Q: What does r²SCAN give for WSi (space group P4/mmm)?
A: The bulk modulus is 257 GPa.

Task: estimate the r2SCAN+rVV10 result for RbNbTeO₆ (space group #74).
Answer: bulk modulus 125 GPa

Q: What does r²SCAN give for YNi₄Ge (space group #180)?
A: The bulk modulus is 162 GPa.

Task: estimate the r²SCAN result for ytterbium trialuminide (space group #194).
Answer: bulk modulus 69 GPa
When YbAl3 (Pm-3m) is measured, the bulk modulus is 65.2 GPa (powder, 295 K, synchrotron X-ray diffraction in a diamond anvil cell to 40 GPa).

Task: estimate the r2SCAN+rVV10 result for HgZnGa₃As₃Se₂ (space group #160).
Answer: bulk modulus 68 GPa

Q: What does r²SCAN give for Hf₂Pd₅Au (space group #123)?
A: The bulk modulus is 186 GPa.

Q: What does r2SCAN+rVV10 give for SbB₃O₆ (space group #19)?
A: The bulk modulus is 17 GPa.

Task: estimate the r²SCAN result for Rb₃W₂O₈ (space group #15).
Answer: bulk modulus 23 GPa

Q: What does r²SCAN give for Hf₃GeO₈ (space group #2)?
A: The bulk modulus is 195 GPa.

Q: What does r2SCAN+rVV10 give for Cs₄Zr₅O₁₂ (space group #194)?
A: The bulk modulus is 83 GPa.

Q: What does r²SCAN give for TlTi₂OTe₂ (space group #123)?
A: The bulk modulus is 50 GPa.

Q: What does r²SCAN give for Sc₂O (space group #136)?
A: The bulk modulus is 120 GPa.

Task: estimate the GGA-PBEsol result for VRe₃C₂ (space group #194).
Answer: bulk modulus 381 GPa

Q: What does r²SCAN give for BeAl7Ta16O48 (space group Cmmm)?
A: The bulk modulus is 252 GPa.

Q: What does r2SCAN+rVV10 give for SnGe8As (space group R-3m)?
A: The bulk modulus is 60 GPa.

Q: What does r²SCAN give for GdTa3O9 (space group P21/m)?
A: The bulk modulus is 148 GPa.

Task: estimate the r²SCAN result for Ag3Sb (space group Pmmn).
Answer: bulk modulus 84 GPa

Q: What does r²SCAN give for CaYO₂ (space group #123)?
A: The bulk modulus is 138 GPa.

Task: estimate the r²SCAN result for OsTe15O48 (space group R-3).
Answer: bulk modulus 112 GPa

Q: What does r2SCAN+rVV10 give for CdZnTe₂ (space group #122)?
A: The bulk modulus is 47 GPa.

Q: What does r2SCAN+U give for Mo₃O₈ (space group #11)?
A: The bulk modulus is 106 GPa.

Task: estimate the r²SCAN result for potassium disilicate (space group #67).
Answer: bulk modulus 50 GPa

Task: estimate the GGA-PBEsol result for NaLiHfZr₃N₆ (space group #151).
Answer: bulk modulus 179 GPa

Task: estimate the r²SCAN result for ZnInAlTiN4 (space group Pc).
Answer: bulk modulus 172 GPa